First-principles data

PBE+D3(BJ) gives 4H-carborundum (space group P6_3mc, #186) (remark: without LO-TO splitting) a highest-frequency Γ mode without LO–TO splitting of 915 cm^-1. In experiments on SiC (3-layer polytype, F-43m), the highest zone-centre phonon is 795 cm⁻¹ (Raman).
PET-OMat-S (machine-learned potential) gives YbNi2SiGe (space group I4mm, #107) (remark: without LO-TO splitting) a highest-frequency Γ mode without LO–TO splitting of 370 cm^-1.
DFT-PBE predicts that GeSi3O8 (space group C2/m, #12) (remark: without LO-TO splitting) has a highest-frequency Γ mode without LO–TO splitting of 875 cm^-1.
DFT-PBE gives C11b tungsten silicide (remark: without LO-TO splitting) a highest-frequency Γ mode without LO–TO splitting of 437 cm^-1. In the lab, WSi2 (I4/mmm) shows a highest zone-centre phonon of 450 cm⁻¹ (film, Raman scattering).
DFT-PBE gives rock salt scandium mononitride (remark: without LO-TO splitting) a highest-frequency Γ mode without LO–TO splitting of 283 cm^-1. Experimentally, ScN (Fm-3m) has a highest zone-centre phonon of 340.7 cm⁻¹ (film, spectroscopic ellipsometry).
DFT-PBE gives SrCeO3 (space group P3m1) (-2% biaxial strain in the (0001) plane) (remark: without LO-TO splitting) a highest-frequency Γ mode without LO–TO splitting of 497 cm^-1.
PET-MAD-S 1.6 (machine-learned potential) gives a sheet of SnGeO4 (+1.6% uniaxial strain along a shortest lattice vector) (remark: without LO-TO splitting) a highest-frequency Γ mode without LO–TO splitting of 627 cm^-1.
PET-OMat-S (machine-learned potential) predicts that intermetallic RuPtPdNi (space group Pmmm, #47) (remark: without LO-TO splitting) has a highest-frequency Γ mode without LO–TO splitting of 216 cm^-1.
DFT (LDA) predicts that potassium hexachloroniobate(V) (space group F-43m, #216) (under biaxial strain of +2.4% in the (001) plane) (remark: without LO-TO splitting) has a highest-frequency Γ mode without LO–TO splitting of 378 cm^-1.
MACE-MPA-0 (machine-learned potential) predicts that CdZnSSe (space group Pmm2, #25) (+2.25% equibiaxial strain in (100), other strain components zero) (remark: without LO-TO splitting) has a highest-frequency Γ mode without LO–TO splitting of 235 cm^-1.
DFT (LDA) gives a sheet of Ge2SSe (ε = +4% along the shortest lattice translation, zero transverse strain) (remark: without LO-TO splitting) a highest-frequency Γ mode without LO–TO splitting of 318 cm^-1.
Tersoff (force field) predicts that SiGe7 (space group Amm2) (+2% uniaxial strain along [010]) (remark: without LO-TO splitting) has a highest-frequency Γ mode without LO–TO splitting of 413 cm^-1.
Stillinger-Weber (force field) predicts that Zn2STe (space group P3m1) (at 1.5 GPa) (remark: without LO-TO splitting) has a highest-frequency Γ mode without LO–TO splitting of 426 cm^-1.
MACE-MPA-0 (machine-learned potential) predicts that intermetallic TiW (space group Cmmm, #65) (under biaxial strain of +0.8% in the (010) plane) (remark: without LO-TO splitting) has a highest-frequency Γ mode without LO–TO splitting of 214 cm^-1.
PET-OMat-S (machine-learned potential) gives Ga3PAs2 (space group Imm2) (on the lattice of In3PAs2) (remark: without LO-TO splitting) a highest-frequency Γ mode without LO–TO splitting of 249 cm^-1.
DFT-PBE gives GeSi5C6 (space group P3m1, #156) (under biaxial strain of -4.5% in the (0001) plane) (remark: without LO-TO splitting) a highest-frequency Γ mode without LO–TO splitting of 958 cm^-1.